1. rhombohedral NiSr4O6 (space group R-3c): r²SCAN+U static εr 15.2
2. trigonal InGeS3 (space group P-31m): r²SCAN and r²SCAN+rVV10 static εr 11.8
3. α-NaFeO2-type HfSrN2: DFT-r2SCAN static εr 108.0
4. TbRhO3 (space group Pnma): DFT-r2SCAN static εr 17.0
5. KInGe2O6 (space group C2/c): DFT-r2SCAN static εr 7.9
6. monoclinic Zn2Cd2TeSe3 (space group C2): r²SCAN and r²SCAN+rVV10 static εr 10.1
7. Mg2GeSe4 (space group Pnma): DFT-r2SCAN static εr 10.6
8. orthorhombic HfAgYS4 (space group Imma): DFT-r2SCAN static εr 18.3
9. α-silver vanadium trioxide: DFT-r2SCAN static εr 9.2
10. monoclinic ZrCaGe2O7 (space group C2): DFT-r2SCAN static εr 15.0
11. MgCd7O8 (space group P3m1): DFT-r2SCAN static εr 10.5
12. orthorhombic distrontium silicide (space group Pnma): DFT-r2SCAN static εr 25.0
13. orthorhombic HoCrO3 (holmium orthochromite) (space group Pnma): r²SCAN+U and HSE06 static εr 15.5
14. triclinic AuSm3O6 (space group P-1): DFT-r2SCAN static εr 17.0
15. orthorhombic CdCu2SiSe2S2 (space group Fmm2): DFT-r2SCAN static εr 10.3
16. CaCo2F6 (space group P-31m): r²SCAN+U and HSE06 static εr 6.2
17. SrCuAs (space group P63/mmc): DFT-r2SCAN static εr 18.3
18. hexagonal HfAg2F6 (space group P-62m): DFT-r2SCAN static εr 9.4
19. triclinic AgTeS (space group P1): r²SCAN and r²SCAN+rVV10 static εr 48.0
20. triclinic AgS2O7 (silver(II) pyrosulfate) (space group P-1): r²SCAN and HSE06 static εr 7.3
21. K2PtBr4 (space group P4/mmm): r²SCAN and r²SCAN+rVV10 static εr 5.0 [experiment: static permittivity 7.06 (in the basal plane, far-infrared reflectance)]
22. trigonal W2NaRb3O8 (space group P-3m1): DFT-r2SCAN static εr 8.5
23. PbS (space group I4/mmm): r²SCAN and r²SCAN+rVV10 static εr 153.0 [experiment: PbS (Fm-3m): static permittivity 172 (300 K, low frequency)]
24. trigonal RhMgAgF6 (space group P-31c): DFT-r2SCAN static εr 5.5
25. SrCu2GeS4 (space group P3221): DFT-r2SCAN static εr 10.9
26. tetragonal In2La2BaO7 (space group P4_2/mnm): DFT-r2SCAN static εr 22.3
27. tetragonal Ga2CuAsTe2 (space group I-4m2): r²SCAN and r²SCAN+rVV10 static εr 14.2
28. monoclinic IrTaSe4 (space group Cm): r²SCAN and r²SCAN+rVV10 static εr 18.0
29. orthorhombic InAgLa2S5 (space group Cmc2_1): DFT-r2SCAN static εr 22.3
30. orthorhombic dibarium silicate: DFT-r2SCAN static εr 16.0
31. orthorhombic Bi2MgSr2 (space group Cmc2_1): r²SCAN and r²SCAN+rVV10 static εr 15.9
32. cubic Zn2Hg2OF6 (space group Fd-3m): DFT-r2SCAN static εr 10.5